crystal & symmetry & case & functional & remark & result & measured \\
\hline
CeZnSbO & No. 129 & - & r2SCAN & - & calculated band gap 0.00 eV & - \\
HgCd2Se2S & Cmc21 & - & HSE06 with spin-orbit coupling where it matters, at 300 K & - & density-of-states mass of the holes in HSE06 0.89 mₑ & - \\
CsCl-type DyAl & - & - & r2SCAN & 4f moments left out & net moment 0.00 μB per atom & - \\
monoclinic zirconium dioxide & - & spin-unpolarized & r2SCAN0 & - & energy of formation -3.83 eV per atom & ZrO2 (baddeleyite, P21/c): formation enthalpy = -258.2 kcal/mol \\
BaIn$_2$P$_2$ & No. 194 & - & r2SCAN+rVV10 & - & volume 27.7 Å³ per atom & BaIn2P2 (P21/m): volume = 26.92 Å³/atom (90 K, diffraction) \\
Ba$_3$(BO$_3$)As & No. 194 & - & r2SCAN & - & electronic permittivity by r2SCAN 4.83 & - \\
GeSiO$_4$ & No. 82 & - & r2SCAN & - & density 2.98 g/cm³; energy above competing phases 50 meV/atom; cohesive energy 5.69 eV/atom & - \\
Sc$_2$Hf$_2$N$_3$ & No. 12 & - & r2SCAN & - & volume 13.2 Å³ per atom & - \\
orthorhombic ZnSnN2 & Pna21 & (110) surface & r2SCAN & - & surface energy 1.56 J/m² & - \\
CaCrO4 & I41/amd & - & HSE06 with spin-orbit coupling where it matters, at 300 K & - & density-of-states mass of the electrons in HSE06 1.32 mₑ & - \\
Sc$_2$NiIn$_2$Sn$_4$ & No. 65 & - & RPA on RPBE's orbitals, for r2SCAN+rVV10's lowest face & - & surface energy by the RPA 0.96 J/m² & - \\
Y4Co3Ga16 & P4/mmm & (001) surface & RPBE & - & adsorption energy of O by RPBE -0.91 eV; adsorption energy of CO by RPBE -1.85 eV; adsorption energy of O less that of CO by RPBE 0.95 eV & - \\